First-principles data

Calculations on Cd4YSbO4 (P4/mmm) (under 7.5 GPa) with PET-OMAD-S (machine-learned potential) yield a V/N of 16.3 Å³ per atom.

Calculations on InZr2S3 (P-3m1) with DFT (PBE) yield a V/N of 22.1 Å³ per atom.

Calculations on cubic strontium titanium oxide (Pm-3m) (uniaxial [110] strain of +2%) with PET-MAD-S 1.6 (machine-learned potential) yield a V/N of 12.0 Å³ per atom. In experiments on unstrained SrTiO3 (Pm-3m), the volume is 11.85 Å³/atom (diffraction).

Calculations on Sn3SiGe4 (P3m1) (-3.6% (11-20) biaxial strain) with DFT (PBEsol) yield a V/N of 25.5 Å³ per atom.

Calculations on AgCuO (Cmme) (at 10 GPa) with PBE+D3 yield a V/N of 12.8 Å³ per atom.

With MACE-MPA-0 (machine-learned potential), we obtain for InAuMn2 (P4/mmm) (-2% (110) biaxial strain) a V/N of 16.7 Å³ per atom.

Calculations on Cd2SnF6 (Cmcm) with PET-MAD-S 1.6 (machine-learned potential) yield a V/N of 14.0 Å³ per atom.

With MACE-MPA-0 (machine-learned potential), we obtain for titanium orthosilicate (C2) (+1% (001) biaxial strain) a V/N of 20.0 Å³ per atom.